Calculated properties

Ga3Sb2P5 in No. 160 by LDA → volume 21.1 Å³/atom
NbW3S7Se in No. 6, under biaxial strain of +1% in the (001) plane by GFN1-xTB (tight binding) → volume 17.3 Å³/atom
CuPt-ordered In2AsSb by PBEsol → volume 31.3 Å³/atom
Ta2O5 (tantala) in No. 65 by PBE → volume 13.8 Å³/atom; vs measured: Ta2O5 (Pmmm): volume 12.73 Å³/atom (diffraction)
PbCdSe2 in No. 187 by LDA → volume 31.9 Å³/atom
Ba2SrSn3O9 in No. 123, under biaxial strain of +3% in the (001) plane by rigid-ion Morse (force field) → volume 14.4 Å³/atom
α′-Ag3In by CHGNet 0.3.0 (machine-learned potential) → volume 19.0 Å³/atom; vs measured: volume 17.79 Å³/atom (diffraction)
Ni4GeSi3 in No. 146, under biaxial strain of -3.6% in the (0001) plane by PET-OMat-S (machine-learned potential) → volume 11.7 Å³/atom
Cd4ZnO5 in I4/m by MACE-MPA-0 (machine-learned potential) → volume 12.9 Å³/atom
wurtzite zinc sulphide by PW91 → volume 20.0 Å³/atom; vs measured: volume 19.81 Å³/atom (diffraction)
SnS2O6 in Pa-3 by PBE → volume 14.8 Å³/atom
HfZrO4 (HZO) in No. 7, under biaxial strain of +2% in the (100) plane by LDA → volume 11.5 Å³/atom
VTaNb2N4 in No. 187, P-6m2 configuration, 18% heteroatomic pairs by PBEsol → volume 10.1 Å³/atom
TaNbP2 in No. 44, under biaxial strain of -2.4% in the (010) plane by r2SCAN → volume 15.4 Å³/atom
O3-NaScO2 in R-3m by PBEsol → volume 11.6 Å³/atom; vs measured: volume 11.77 Å³/atom (diffraction)
VTaSi2 in No. 47, pressure: 20 GPa by PBE → volume 13.1 Å³/atom
Fe3Ni2 in Fmmm, +1% biaxial strain in the (001) plane by MACE-MPA-0 (machine-learned potential) → volume 11.8 Å³/atom
Hg2SSe in No. 156, under biaxial strain of -1.2% in the (0001) plane by PBE+D3(BJ) → volume 27.6 Å³/atom
SiO2 (silicon dioxide) in No. 40, under biaxial strain of -2% in the (100) plane by non-SCC DFTB (tight binding) → volume 13.7 Å³/atom; vs measured: unstrained SiO2 (P3221): volume 12.56 Å³/atom (diffraction)
InB3N4 in No. 12 by rev-vdW-DF2 → volume 10.5 Å³/atom
MgCoTi2O6 in No. 146, under uniaxial strain of +2.4% in the [1-100] direction by rigid-ion Morse (force field) → volume 10.7 Å³/atom
Pt4GeSi in No. 12 by PBEsol → volume 15.9 Å³/atom
SiSeH2 in No. 123 by PBE → volume 13.9 Å³/atom
W2S3Te in Imm2, +0.5% uniaxial strain along [100] by PET-OMat-S+D3(BJ) (machine-learned potential) → volume 19.6 Å³/atom